Computed values

| Crystal | Symmetry | Case | Functional | Remark | Result | measured |
|---|---|---|---|---|---|---|
| intermetallic Ba2Rh3IrSn4 | P-4m2, No. 115 | Sn-site Cd (site 2 of 3), on 1 of 16 sublattice sites | r2SCAN meta-GGA | - | a-axis length 4.598 Å; c-axis lattice parameter 11.02 Å; ⟨dNN⟩ (dopant site, 4-fold coordination) 2.764 Å; ΔV_atom/V_atom -0.120 % | - |
| V6AuSi (vanadium gold silicide) | Pm-3, No. 200 | neutral vacancy on the Si sublattice, 32-atom supercell | r2SCAN meta-GGA | - | mean outward displacement of first-shell atoms from the defect site 0.105 Å; largest atomic shift in the host crystal 0.131 Å | - |
| ordered ReS0.5Se0.5Te | P-1, No. 2 | two-dimensional structure, N = 2 layers | optB88-vdW | - | electron effective mass 1.66 m0 | - |
| YRe4Si2 (yttrium rhenium silicide) | P42/mnm, No. 136 | Si-site Ga, on 1 of 8 sublattice sites | PET-OMAD-S (machine-learned potential) | - | energy of substitution 1.19 eV | - |
| FeCoRh2As4 | Cc | - | GGA-PBEsol | - | cell volume per atom 14.1 Å3/atom | - |
| MnFeNiGa | F-43m | (110) surface, 8.0 Å film | HISS | - | DOS near EF (about ±0.2 eV) 0.129 states/eV per atom; spin polarisation in the vicinity of the Fermi level 90.76 %; maximum atom-resolved spin moment 4.140 μB | - |
| Ca2LuSbO6 | R-3, No. 148 | neutral vacancy on the Ca sublattice, 40-atom supercell, referenced to the pure elements | MACE-MPA-0 (machine-learned potential) | - | formation energy 7.60 eV | - |
| AgAlSnSe4 | Imma | - | GGA-PBEsol | doubtful: the gap is so narrow that the bands may be crossed or inverted | calculated electronic band gap 0.05 eV | AgAlSnSe4 (tetragonal): band gap = 1.85 eV |
| Ga2Al3BSb2As4 | Cm | - | r2SCAN meta-GGA | - | density 4.608 g cm⁻³; average nearest-neighbor distance 2.381 Å; a-axis length 20.99 Å; length of lattice vector b 4.032 Å; c-axis lattice parameter 6.984 Å; cell angle beta (conventional cell) 109.2 ° | - |
| SrCuAs (strontium copper arsenide) | P63/mmc, No. 194 | (11-20)-oriented surface, film thickness 4.2 Å | r2SCAN meta-GGA | - | average nearest-neighbor distance 2.528 Å; slab thickness between the outermost nuclei 2.074 Å; min. internuclear distance 2.303 Å | - |
| ordered In0.5Ga0.5Se0.75Te0.25 | - | neutral vacancy on the Se sublattice (site 3 of 3) in a sheet, 32-atom supercell, referenced to the pure elements | vdW-DF2 | doubtful: it includes the strain energy of another functional's geometry | formation energy 1.25 eV | - |
| intermetallic IrPt2Al3 | I4/mmm, No. 139 | neutral vacancy on the Al sublattice (next to 4 Al, 2 Ir and 6 Pt), 24-atom supercell | r2SCAN meta-GGA | - | mean outward displacement of first-shell atoms from the defect site -0.019 Å; largest atomic shift in the host crystal 0.258 Å | - |
| ordered In0.5Ga0.5S0.375Se0.625 | P3m1, No. 156 | neutral S-on-Se antisite defect (site 1 of 5), 48-atom supercell | r2SCAN+rVV10 | - | calculated widest DOS gap near the Fermi level EF 1.059 eV; calculated highest occupied to lowest unoccupied eigenvalue gap 1.059 eV | - |
| intermetallic RuIrCo3 | - | (010) slab, roughly 7 angstroms thick, using the ordered phase's crystallographic axes, outermost cobalt atoms replaced by rhodium | DFT-LDA | doubtful | electron work function 5.27 eV | - |
| intermetallic Zr6MoAg (100) | C2/m, No. 12 | film thickness 9.3 Å | HSE06 hybrid DFT | - | electron work function 3.83 eV | - |
| Sn2BiSbSe5 | Cm, No. 8 | - | r2SCAN meta-GGA | - | a-axis length 13.35 Å; length of lattice vector b 5.895 Å; c-axis lattice parameter 9.411 Å | - |
| intermetallic ScHf2Zn9 | - | (100) slab, roughly 8 angstroms thick, using the ordered phase's crystallographic axes, outermost zinc atoms replaced by gallium | GGA-PBEsol | - | electron work function 4.17 eV | - |
| ZrNiZn3 | P21/m | - | HSE06 hybrid DFT | - | calculated electronic band gap 0.00 eV | - |
| ordered In0.25Ga0.25Al0.5Sb | I-4, No. 82 | In-site Pb, on 1 of 5 sublattice sites | HSE06 hybrid DFT | - | calculated widest DOS gap near the Fermi level EF 0.832 eV; calculated highest occupied to lowest unoccupied eigenvalue gap 0.000 eV | - |
| SrRuFeO6 (strontium ruthenium iron oxide) | P312, No. 149 | (11-20)-oriented surface, film thickness 10.1 Å | HSE06 hybrid DFT | - | CBM depth below vacuum 5.23 eV | - |
| intermetallic Ba2Ca4AlPb | P-1, No. 2 | - | r2SCAN+rVV10 | - | DOS near EF (about ±0.4 eV) 0.718 states/eV per atom | - |
| Hf3Ta2S2Se8 | Cm, No. 8 | neutral vacancy on the Ta sublattice (next to 1 S and 5 Se), 30-atom supercell, referenced to the pure elements | rVV10 | doubtful: it relaxed to a cell whose proportions differ from the given one's by over 8% | formation energy 2.84 eV | - |
| UPS | P4/nmm, No. 129 | S-site Br, 25% Br substitution | HSE06 hybrid DFT | - | total magnetization of the cell 10.11 μB; maximum atom-resolved spin moment 2.297 μB | - |
| rhombohedral beta-CuCNS | - | N-site Te, on 1 of 13 sublattice sites | r2SCAN meta-GGA | - | calculated widest DOS gap near the Fermi level EF 1.188 eV | undoped CuCNS (beta, hexagonal (rhombohedral), R3m): band gap = 3.6 eV (powder, UV-visible absorption) |
| YSc4 | C2/m | neutral Sc vacancy, 30-atom cell | r2SCAN meta-GGA | - | mean outward displacement of first-shell atoms from the defect site 0.005 Å; largest atomic shift in the host crystal 0.488 Å | - |
| mercuric selenide (100) | Pmn21, No. 31 | film thickness 3.9 Å | HSE06 hybrid DFT | - | VBM depth below vacuum 5.54 eV | HgSe (F-43m): ionisation energy = 5.8 eV (photoelectric threshold) |
| intermetallic HfAuIn | Cmcm, No. 63 | - | rev-vdW-DF2 | doubtful: it includes the strain energy of another functional's geometry | E_form -0.36 eV/atom | - |
| intermetallic Ni2Sn | P63/mmc, No. 194 | - | GGA-PBEsol | - | DOS near EF (about ±0.2 eV) 0.617 states/eV per atom; arithmetic mean of the Voigt and Reuss shear moduli 42.68 GPa; modulus of elasticity (Hill average) 118.2 GPa; elastic stiffness constant C11 256.6 GPa; elastic stiffness constant C12 194.0 GPa; elastic stiffness constant C13 80.80 GPa | - |
| intermetallic MnCo2Al | - | (110) slab, ≈10 Å thick, Al → Zn substitution at the outermost Al sites | GGA-PBEsol | - | electron work function 4.83 eV | - |
| nickel trialuminide | Pmmm, No. 47 | Ni-site Co, on 1 of 8 sublattice sites | r2SCAN meta-GGA | - | DOS near EF (about ±0.4 eV) 0.406 states/eV per atom | - |
| chalcopyrite zinc tin diarsenide | - | Sn-site Re, on 1 of 8 sublattice sites | HSE06 hybrid DFT | - | calculated widest DOS gap near the Fermi level EF 0.357 eV; calculated highest occupied to lowest unoccupied eigenvalue gap 0.357 eV; total magnetization of the cell 1 μB; maximum atom-resolved spin moment 0.633 μB | undoped ZnSnAs2 (I-42d): band gap = 0.7 eV (polycrystal, thermal gap from Arrhenius slope of high-temperature conductivity) |
| aluminium tetraoxycarbide | Cmc21, No. 36 | - | M06-SX | - | calculated widest DOS gap near the Fermi level EF 5.331 eV; calculated highest occupied to lowest unoccupied eigenvalue gap 5.331 eV | - |